Task: estimate the hybrid DFT (HSE06) result for gallium(III) antimonide (Pa-3) (ε_biax = -1.6% in the (111) plane).
Answer: computed energy band gap 0.00 eV
In experiments on unstrained GaSb (zinc blende, F-43m), the band gap is 0.72 eV (300 K, optical absorption).

Q: What does LDA+U give for BaAl2Hf2O8 (P-3)?
A: The CBM effective mass is 0.50 m₀.

Q: What does DFT (PBEsol) give for Ba2OHI (C2/m) (remark: doubtful: it relaxed to a cell whose proportions differ from the given one's by over 8%)?
A: The V/N is 27.8 Å³/atom.

Q: What does optB86b-vdW+U give for C10H24N2NiO6 (C2) (at 3 GPa)?
A: The total magnetic moment per atom is 0.05 Bohr magnetons per atom.

Task: estimate the DFT (LDA) result for elemental chromium (Im-3m) (+2.25% [001]/[110] shear strain).
Answer: average DOS within approximately ±0.2 eV of the Fermi level 0.710 states/eV per atom and average vF 5.298 10⁵ m/s

Task: estimate the TASK result for ZrGe2SSe5 (Cm).
Answer: computed smallest direct gap 0.971 eV

Q: What does GFN1-xTB (tight binding) give for Sn4Si9C (Cm)?
A: The V/N is 21.2 Å³/atom.

Q: What does DFT (r2SCAN) give for a 2D slab of americium(III) oxybromide (in-plane strain: +2.25%, biaxial) (remark: doubtful)?
A: The lowest q = 0 optical phonon frequency ν_opt (minus sign if imaginary) is 57.08 cm-1.

Q: What does PET-OMat-S (machine-learned potential) give for Ru8Sn intermetallic (I4/mmm)?
A: The K0 is 248 GPa.

Task: estimate the DFT (PBEsol) result for Y2Cr2C3 (yttrium chromium carbide) (C2/m).
Answer: V/N 13.1 Å³/atom

Task: estimate the DFT (PBEsol) result for TiFeB2 (P21/c).
Answer: total magnetic moment per atom 0.29 Bohr magnetons per atom

Task: estimate the optB88-vdW result for MgHg4S5 (magnesium mercury sulfide) (P3m1) (P3m1 ordering, 20% unlike pairs) (remark: doubtful: the gap is so narrow that the bands may be crossed or inverted).
Answer: computed energy band gap 0.06 eV

Task: estimate the DFT (PBEsol) result for Ag9Cu3Sn4 intermetallic (Pm).
Answer: V/N 17.1 Å³/atom

Q: What does OFR2 give for Ni2Co3Ru5 (Amm2) (Amm2 order with 40% unlike pairs)?
A: The total magnetic moment per atom is 0.53 Bohr magnetons per atom.

Task: estimate the DFT (PBEsol) result for VAl2Fe (I-4m2).
Answer: average DOS within approximately ±0.4 eV of the Fermi level 0.929 states/eV per atom, spin polarization P close to the Fermi level 11.37 %, largest local spin magnetic moment μ_spin 0.781 μ_B and E − E(I4/mmm ordering) -50.77 meV per atom

Q: What does MACE-MPA-0 (machine-learned potential) give for Tl4MoS4 (thallium molybdenum sulfide) (P-43m)?
A: The Hill shear modulus is 1.33 GPa, the isotropic Young's modulus in the Voigt–Reuss–Hill (VRH) scheme is 3.89 GPa, the stiffness matrix element C11 is 20.72 GPa, the stiffness matrix element C12 is 13.96 GPa, the stiffness matrix element C44 is 0.63 GPa and the Poisson's ratio from the Hill-averaged bulk and shear moduli is 0.460.

Task: estimate the PBEsol+DMFT result for Sc5Co4Ga (P4/mmm).
Answer: largest lasting magnetic moment of any d shell in the paramagnetic regime 0.306 μ_B, maximum short-time (τ = 0) d-shell moment 1.451 μ_B and mass enhancement factor 1.562

Task: estimate the SCAN result for V2Pt3Zn intermetallic (P4/mmm).
Answer: average DOS within approximately ±0.2 eV of the Fermi level 0.532 states/eV per atom

Q: What does hybrid DFT (HSE06) give for PtPdAgIn (Pmmm)?
A: The computed energy band gap is 0.00 eV.

Q: What does HSE06+D3(BJ) give for C46H26Br6N8O12 (P-1) (pressure: 3 GPa)?
A: The computed energy band gap is 2.19 eV.

Task: estimate the DFT (PBEsol) result for CuCo (Pmma) (remark: without LO-TO splitting).
Answer: highest Γ-point phonon frequency 286 cm-1

Q: What does DFT (PBEsol) give for CuAsSe4 (C2/m) (+3.6% shear strain between [100] and [010])?
A: The mean nearest-neighbour (NN) spacing is 2.501 Å, the minimum distance from Cu to its nearest neighbors is 2.469 Å and the d_max from Cu to its first coordination shell is 2.617 Å.

Task: estimate the DFT (r2SCAN) result for MoSn4C5 (P3m1).
Answer: volumetric mass density 6.779 g/cc, mean nearest-neighbour (NN) spacing 2.130 Å, a-axis lattice constant 3.501 Å, length of lattice vector c 14.55 Å and mean Mo-site bond distance (CN = 4) 2.096 Å

Q: What does MACE-MPA-0 (machine-learned potential) give for SmAg2Zn intermetallic (C2/c)?
A: The V/N is 21.0 Å³/atom.

Q: What does DFT (PBEsol) give for InAl2As3 (indium aluminum arsenide) (Imm2) (+2% [001] uniaxial strain)?
A: The d_max from As to its first coordination shell is 2.643 Å and the mean lateral strain ε_lat is -0.664 %.

Task: estimate the DFT (r2SCAN) result for GeSnC (Ima2).
Answer: E_f 0.70 eV atom⁻¹

Task: estimate the DFT (r2SCAN) result for Zr2Pd2InP (zirconium palladium indium phosphide) (I-42d).
Answer: K0 133 GPa

Task: estimate the WC result for scandium orthoniobate (C2/c).
Answer: computed energy band gap 3.32 eV
Experimentally, ScNbO4 (P2/c) has an optical gap of 4.8 eV (from a fit with excitons, not a Tauc plot, at room temperature, by diffuse reflectance, on a powder).

Q: What does DFT (PBEsol) give for YRu2Zn3 (P6/mmm)?
A: The V/N is 16.1 Å³/atom.

Q: What does DFT (PBEsol) give for EuCuSCl (P4/nmm)?
A: The volumetric mass density is 6.181 g/cc, the mean nearest-neighbour (NN) spacing is 2.624 Å, the a-axis lattice constant is 4.269 Å, the length of lattice vector c is 8.344 Å and the mean Cl-site bond distance (CN = 8) is 2.924 Å.

Q: What does hybrid DFT (HSE06) give for powellite (calcium molybdenum oxide) (+6.75% [110]/[001] shear strain) (remark: doubtful)?
A: The mh* (harmonic average over directions) is 2.168 m₀.

Q: What does DFT (PBEsol) give for CuH (P63mc) (-2.4% biaxial strain in the (0001) plane)?
A: The out-of-plane strain normal to (0001) is 2.742 %.